formula & space group & case & functional & remark & mean atomic volume [Å^3/atom] & experimental value \\
\hline
Ta2NbCN2 & Cm & - & PBE & - & 11.8 & - \\
Ge2Si3C5 & P3m1 & -3% biaxial strain in the (0001) plane & PBEsol & - & 10.5 & - \\
MgCuZn & Imma & +2% uniaxial strain along [100] & PBEsol & - & 14.9 & - \\
ZnWO4 & P2/c & - & PBE & - & 11.4 & volume 11.07 Å³/atom (293 K, diffraction) \\
O$_{6}$SeW & Pmma & - & PBE & - & 14.5 & - \\
Al$_{2}$Si & P6$_{2}$22 & - & PBEsol & - & 15.6 & - \\
monoclinic silver(II) oxide & - & - & WC & doubtful & 12.9 & volume 13.33 Å³/atom (diffraction) \\
Co$_{6}$NiRu & Pm & uniaxially strained by -2.25% along [001] & PBEsol & - & 10.7 & - \\
GeO$_{8}$Si$_{3}$ & P312 & - & SevenNet-0+D3(BJ) (machine-learned potential) & - & 16.1 & - \\
phosphorus trioxide (P$_{2}$O$_{3}$) & Fd$\bar{3}$m & - & CHGNet 0.3.0+D3(BJ) (machine-learned potential) & - & 17.8 & P2O3 (P21/m): volume 16.60 Å³/atom (diffraction) \\
CuAu-ordered GaInSb$_{2}$ & - & - & PBEsol & - & 31.5 & - \\
In$_{3}$N$_{8}$V$_{3}$ & Pm & biaxially strained by +2.4% in the (001) plane & PET-OMAD-S (machine-learned potential) & - & 14.7 & - \\
face-centered cubic silver & - & at 6 GPa & LDA & - & 15.4 & Ag (Fm-3m) at ambient pressure: volume 17.06 Å³/atom (diffraction) \\
N$_{4}$Nb$_{2}$TaZr & P4/mmm & - & SevenNet-0 (machine-learned potential) & - & 11.5 & - \\
h-scandium nitride & - & - & PBE & - & 13.5 & ScN (Fm-3m): volume 11.46 Å³/atom (diffraction) \\
Li$_{2}$O$_{6}$TiW & P4/m & - & PET-MAD-S 1.6 (machine-learned potential) & - & 10.6 & - \\